IrAlF6 (space group R-3) / DFT (PBEsol) / lowest zone-centre optic mode frequency (negative when imaginary): 154.8 1/cm / average ε∞: 2.781 / directionally averaged long-wavelength refractive index: 1.668 / birefringence Δn (ne − no): 0.043
Hf2SiGe3 (space group C2) / AM05 (remark: doubtful: it includes the strain energy of another functional's geometry) / enthalpy of formation: -0.56 eV/atom
HfPtS3Te (space group P3m1), using the TiPtS3Te cell parameters / HSEsol / theoretical direct band gap: 1.437 eV
C2H7N3O2 (space group P-1), under an applied pressure of 4 GPa / r²SCAN+D3(BJ) (remark: doubtful: two programs disagree under rVV10) / length of lattice vector c: 8.179 angstrom [measured: C2H7N3O2 (P-1): a = 4.345, b = 6.295, c = 8.543 Å (single crystal, 293 K, single-crystal X-ray diffraction, on the paper's own axes)]
In3GaP4 (space group Amm2), +2.25% biaxial strain parallel to (001) / GLLB-SC / theoretical direct band gap: 1.056 eV [measured: In0.75Ga0.25P (P63mc): band gap = 1.6 eV (nanostructure, 10 K, photoluminescence assigned to band-to-band emission)]
CaAl2ZrO6 (space group R3) / DFT (PBEsol) / enthalpy of formation: -3.23 eV/atom
Nb2V3Fe (space group R-3m), (0001) in-plane biaxial strain of +1.6%, no out-of-plane cell relaxation / DFT-LDA (remark: doubtful: the average over energy may be far from the value at the Fermi level itself, and can even change the other way) / N(E) within ~0.2 eV of EF: 0.971 states/eV per atom
BaSbAs2 (space group C2/m), shear strain of +4.5% between the [010] and [100] directions / DFT-LDA / N(E) within ~0.2 eV of EF: 0.112 states/eV per atom
Au8Cd3 (space group C2/m) / DFT (PBEsol) / bulk modulus B: 144 GPa
MnPt3 (space group P4/mmm), +0.8% biaxial strain parallel to (001) / v2-sregTM / net magnetic moment μ: 0.00 μ_B/atom [measured: unstrained MnPt3 (Cu3Au type, Pm-3m): saturation moment per atom = 1.03 μB (77 K)]
Au5Zn4Ge (space group P4/mmm), at 4 GPa / hybrid DFT (HSE06) / N(E) within ~0.2 eV of EF: 0.190 states/eV per atom
VZr3Se5Te3 (space group P3m1) / HSE03 / theoretical band gap Eg: 0.00 eV
NaNbF3 (space group Imma) / DFT (PBEsol) (remark: doubtful: the cells may be in different spin or electronic states, so their differences needn't come from the stated change) / volume per atom: 12.3 Å³/atom
HfPdRuGa (space group F-43m), using the HfPdNiGa cell parameters / SCAN / N(E) within ~0.2 eV of EF: 0.613 states/eV per atom / average Fermi velocity: 4.307 10⁵ m/s
CdHgSeTe (space group P3m1) / Stillinger-Weber (force field) / bulk modulus B: 47 GPa
NbPt3S4Se4 (space group P-6m2) / r²SCAN+D3(BJ) / density: 7.751 g cm⁻³ / average nearest-neighbor distance: 2.487 angstrom / length of lattice vector a: 3.470 angstrom / length of lattice vector c: 23.06 angstrom / mean distance d_avg of the 6 nearest atoms from the Pt site: 2.469 angstrom